Computed values

Q: What does LAK give for K2HfWO6 (space group Fm-3m) (remark: doubtful)?
A: The harmonic average of the effective mass of holes over crystal directions is 1.580 m0.

Task: estimate the DFT-PBEsol result for KBC (space group P-6m2).
Answer: E_f 0.2 eV/atom

Task: estimate the PET-MAD-S 1.6 (machine-learned potential) result for SrAgPdGe2 (space group I-4m2, #119) (remark: without LO-TO splitting).
Answer: highest optical phonon frequency at Γ 202 cm^-1

Q: What does PET-OMAD-S (machine-learned potential) give for Cd6S4TeSe (space group Cm, #8)?
A: The bulk modulus is 54 GPa.

Q: What does PET-OMat-S+D3(BJ) (machine-learned potential) give for CdO (space group R3m) (+1% uniaxial strain along [0001]) (remark: without LO-TO splitting)?
A: The highest optical phonon frequency at Γ is 447 cm^-1.
Experiment gives unstrained CdO (rocksalt, Fm-3m) a highest zone-centre phonon of 262 cm⁻¹ (infrared measurements).

Task: estimate the DFT-HSE06 result for TiZrV2Si2 (space group I4mm, #107) (remark: without LO-TO splitting).
Answer: highest optical phonon frequency at Γ 405 cm^-1

Q: What does DFT-r2SCAN give for SnCuGe (space group F-43m, #216)?
A: The E_f is 0.2 eV/atom.

Task: estimate the DFT-PBEsol result for Cu2ZnGeS3Te (space group Cm) (+1.5% shear strain between [001] and [010]) (remark: doubtful: the gap is so narrow that the bands may be crossed or inverted).
Answer: theoretical direct band gap 0.095 eV

Task: estimate the DFT-r2SCAN result for Ta3W5 (space group Im-3m).
Answer: bulk resistivity at room temperature 4 uOhm cm

Task: estimate the MS-PBEl result for ZrAgAl2 (space group P4/mmm, #123).
Answer: E_f -0.4 eV/atom

Q: What does optPBE-vdW give for TiFeNiSi2 (space group I-4m2, #119)?
A: The min. optical phonon freq. at Γ (imag. as negative) is 153.9 cm^-1.

Task: estimate the DFT-HSE06 result for L10 MnPd (uniaxial strain ∥ [110]: -1.5%).
Answer: total magnetic moment per atom 0.0 μB/atom

Q: What does SCAN give for BaAgBi (space group P-6m2)?
A: The volume is 33 A^3/atom.
Experiment gives BaAgBi (P63/mmc) a volume of 32.39 Å³/atom (diffraction).

Task: estimate the DFT-r2SCAN result for GeTe (space group P3m1).
Answer: electronic DOS in a window of about ±0.4 eV centered on the Fermi energy 0.107 states/eV per atom

Q: What does DFT-r2SCAN give for MgScInGa (space group Pmmm)?
A: The electron-phonon coupling constant λ is 0.210 and the average distance an electron travels between collisions at 300 K is 17.48 nm.

Task: estimate the DFT-PBEsol result for WRh3 (space group I4/mmm) (at 5 GPa).
Answer: min. optical phonon freq. at Γ (imag. as negative) 132.8 cm^-1